In5N3As2 (R3m, #160); PET-OMat-S (machine-learned potential); volume: 20.8 Å³/atom
WMo2 (P-1, #2), -1.5% biaxial strain in the (010) plane; r2SCAN (remark: without LO-TO splitting); highest zone-center phonon frequency: 273 cm-1
NaO (P63/mmc, #194); PBEsol; volume: 12.4 Å³/atom; vs measured: NaO (P-62m): volume 12.40 Å³/atom (diffraction)
NbTi3Si4 (Pmm2); PET-OMat-S (machine-learned potential); bulk modulus: 141 GPa
CsRbSbF5 (Amm2, #38), +1.6% biaxial strain in the (100) plane; DSH; calculated smallest direct gap: 8.647 eV
TiGeO4 (I-4m2, #119), -2% biaxial strain in the (001) plane; HSE06; lattice constant a: 3.618 Å; lattice constant c: 9.849 Å; density: 4.752 g/cm³; mean distance to the nearest neighbour: 1.876 Å; shortest distance from Ge to its first shell of neighbours: 1.861 Å; longest distance from Ge to its first shell of neighbours: 1.910 Å
Be2RuH6 (Fm-3m, #225); HSE06; calculated band gap: 3.32 eV
TiSiO4 (I-4m2); PBEsol (remark: without LO-TO splitting); highest zone-center phonon frequency: 793 cm-1
Ni2GaAl (P4/mmm, #123); LDA; volume: 11.4 Å³/atom
RhSn2 (Fm-3m, #225), +1% biaxial strain in the (001) plane; HISS; calculated band gap: 0.00 eV; vs measured: unstrained RhSn2 (C16, I4/mcm): band gap 0 eV (a metal, no gap)
MnHgSeTe (P3m1); HSE06 (remark: not the ground state); net magnetic moment: 1.25 μB/atom
TiMnTe4 (P-3m1, #164); LDA; formation energy: -0.42 eV/atom
In2Ge2ScGaS6 (C2); HSE06 (remark: without LO-TO splitting); highest zone-center phonon frequency: 309 cm-1
AgCuAl4 (R-3m); PET-MAD-S 1.6 (machine-learned potential); volume: 17.3 Å³/atom
Pb2CdI6 (P-31m, #162); HSE06+D3; calculated band gap: 3.17 eV
TaNbAsP (Pmm2), -1% biaxial strain in the (001) plane; r2SCAN (remark: without LO-TO splitting); highest zone-center phonon frequency: 389 cm-1